Computed values

| formula | space group | system | functional | remark | result | measured |
|---|---|---|---|---|---|---|
| BaLi6Pd | Imm2 | no spin | r2SCAN meta-GGA | - | formation energy from the elements -0.1 eV per atom | - |
| S2SeSn3 | P2_1/c | gap: HSE06, wavelength: 1550, thickness: 500 | r2SCAN with independent particles and HSE06's gap | - | spread of the absorption onset energy E_onset between polarisations 0.20 eV; linear absorption coefficient at a wavelength of 1550 nm 0.00 per μm; photovoltaic efficiency limit for an absorber thickness of 500 nm 23.0 %; independent-particle electronic dielectric constant 11.61 | - |
| Li3Se4TiTl | P-43m | temperature: 600, doping: 21 | a constant relaxation time in r2SCAN with spin-orbit coupling | - | thermoelectric power for 10²¹ electrons/cm³ at 600 K assuming a constant relaxation time -128 μV/K; S (p-type, 10²¹ cm⁻³, 600 K, constant τ) 182 μV/K | - |
| AcSn2Tc4 | Cmmm | - | isotropic Eliashberg theory in PBEsol | - | superconducting Tc within the isotropic approximation to Eliashberg theory 0.0 K | - |
| C3Nb4S | P3m1 | - | r2SCAN meta-GGA | - | magnetic moment 0.0 μ_B/atom | - |
| Ba3Ge4K | Imm2 | - | phonons alone in r2SCAN, at 300 K | - | mean free path of conduction electrons at 300 K with the r2SCAN meta-GGA 6.6 nm | - |
| Cr2HgO4 | Fd-3m | - | r2SCAN+U | - | V/N 12 Å3/atom | volume 11.53 Å³/atom (293 K, diffraction) |
| CeH2LiN | Cmcm | - | r2SCAN+rVV10 | - | magnetic moment 0.0 μ_B/atom | - |
| BaNi2Si | P63/mmc | - | r2SCAN meta-GGA | - | r2SCAN square-wire resistivity ρ (w = 8 nm, T = 300 K) 19.9 uOhm cm | - |
| Cl2I3K | P2/c | - | r2SCAN+rVV10 | - | V/N 35 Å3/atom | - |
| InOSc3 | Pm-3m | - | PBEsol, quasi-harmonic to first order | - | DFT-PBEsol average linear TEC in the range 300–1000 K 12.8 ppm/°C; direction-averaged linear CTE at 300 K from PBEsol 11.4 ppm/°C; Grüneisen γ (PBEsol, 300 K) 1.61 | - |
| Heusler ScPd2Sn | Fm-3m | - | r2SCAN meta-GGA | - | crystal density 8.94 g/cm^3; energy relative to competing phases -36 meV per atom; atomization energy per atom 4.76 eV per atom; electronic DOS g(EF) 0.42 per eV per atom | - |
| NaBiTi2O6 | R3 | - | r2SCANh | - | magnetic moment 0.0 μ_B/atom | - |
| PbSn5N8 | F-43m | - | HSE06 hybrid DFT | - | theoretical energy gap 1.0 eV | - |
| cubic O4SnW | - | - | r2SCAN+rVV10 | - | magnetic moment 0.0 μ_B/atom | - |
| orthorhombic AsCa3N | - | - | r2SCAN, without spin-orbit coupling | - | electron effective mass m* 0.45 m_e | - |
| AsBa2NSr | Cmcm | - | HSE06 hybrid DFT | - | magnetic moment 0.0 μ_B/atom | - |
| Mo2NiB2 | Immm | - | PBEsol, quasi-harmonic to first order | - | direction-averaged linear CTE at 300 K from PBEsol 5.8 ppm/°C; DFT-PBEsol average linear TEC in the range 300–1000 K 7.0 ppm/°C; Grüneisen γ (PBEsol, 300 K) 1.71; thermal pressure coefficient αK_T at 300 K (PBEsol) 5.46 MPa/K | - |
| Cl5Rb | Cm | - | r2SCAN+rVV10 | without LO-TO splitting | highest-frequency Γ mode without LO–TO splitting 465 1/cm | - |
| Mn2PPt4 | I4/mmm | - | r2SCAN meta-GGA | - | formation energy from the elements -0.6 eV per atom | - |
| CaI2 | P-3m1 | - | G0W0 with spin-orbit coupling | - | theoretical energy gap 5.8 eV | band gap 6.0 eV |
| Na3Li2Ge2S5 | P-1 | gap: HSE06, wavelength: 589, thickness: 500 | r2SCAN with independent particles and HSE06's gap, at 589 nm | - | refractive index at 589 nm (for photon energies below the direct gap) 2.28; optical birefringence at λ = 589 nm (provided ħω is below the direct bandgap) 0.109 | - |
| L21 InPd2Y | - | - | r2SCAN meta-GGA | - | electrical resistivity due to phonon scattering at 300 K in the direction of highest conductivity, calculated with r²SCAN 22.10 uOhm cm | - |
| Li2MgH4 | Cmmm | temperature: 600, bands: hse06, carriers: holes, doping: 21 | perturbation theory (r2SCAN) | - | high-frequency dielectric constant used as input to AMSET 3.3 | - |
| CaSnZn | P6_3mc | - | r2SCAN meta-GGA | - | formation energy from the elements -0.6 eV per atom | - |
| NbNi2P16Sc | P312 | - | r2SCAN, from the optical spectrum | - | plasma frequency of the conduction electrons 1.60 eV | - |
| BaF4Zn | Cmc2_1 | - | r2SCAN meta-GGA | - | crystal density 5.21 g/cm^3; energy relative to competing phases 2 meV per atom; atomization energy per atom 4.58 eV per atom | - |
| AsCdTl | P3m1 | - | r2SCAN meta-GGA | - | V/N 28 Å3/atom | - |
| Ba2BiO6Tl | Fm-3m | - | DFT (PBEsol) | - | crystal density 8.27 g/cm^3; electronic DOS g(EF) 0.13 per eV per atom | - |
| CaHfRh2 | Fm-3m | - | r2SCAN meta-GGA | - | V/N 18 Å3/atom | - |
| AlNi2Si | P6_3/mmc | pair: Al Si | PET-OMATPES, in a cluster expansion on structures that the potential relaxed and DFT didn't | or higher | temperature of complete disorder from a cluster expansion fitted to a machine-learned potential 4000 K | - |
| rock-salt CaO | Fm-3m | temperature: 300, bands: hse06, carriers: holes, doping: 19 | strained cells' stresses (r2SCAN) | - | AMSET input longitudinal modulus 226 GPa | - |